Crystal & Symmetry & Case & Method & Remark & Computed band gap [eV] & measured \\
\hline
CdPb$_2$Se$_3$ & P$\bar{3}$m1 & - & HISS+SOC & - & 0.8 & - \\
MgSeTe$_4$Zn$_4$ & R3m & under an applied pressure of 4 GPa & DD-RSH-CAM & - & 2.2 & - \\
BaCu$_2$ScSi$_2$ & P$\bar{3}$m1 & - & hybrid DFT (HSE06) & - & 0.0 & - \\
InRh & P6$_3$/mmc & - & DFT (PBEsol) & - & 0.0 & - \\
BiFO & R$\bar{3}$m & - & hybrid DFT (HSE06) & - & 4.4 & BiFO (P4/nmm): band gap = 3.64 eV (optical gap) \\
AgBiSnS4 & Imma & - & DFT (LDA) & doubtful: the gap is so narrow that the bands may be crossed or inverted & 0.1 & - \\
Ge$_3$Pb$_{11}$ & R3m & - & DFT (r2SCAN) & - & 0.0 & - \\
AgPt$_4$Sr & F$\bar{4}$3m & keeping the CaPt$_4$Ag lattice & MS-B86bl & - & 0.0 & - \\
L12 MnPt$_3$ & Pm$\bar{3}$m & - & HLE17 & - & 0.0 & - \\
CdIrSr$_2$ & Cm & +2.25% (001) biaxial strain, out-of-plane dimension fixed & DFT (r2SCAN) & - & 0.0 & - \\
rock-salt BaO & - & - & hybrid DFT (HSE06) & - & 3.4 & band gap = 3.9 eV \\
CNTaTi & R3m & - & rev-vdW-DF2 & - & 0.0 & - \\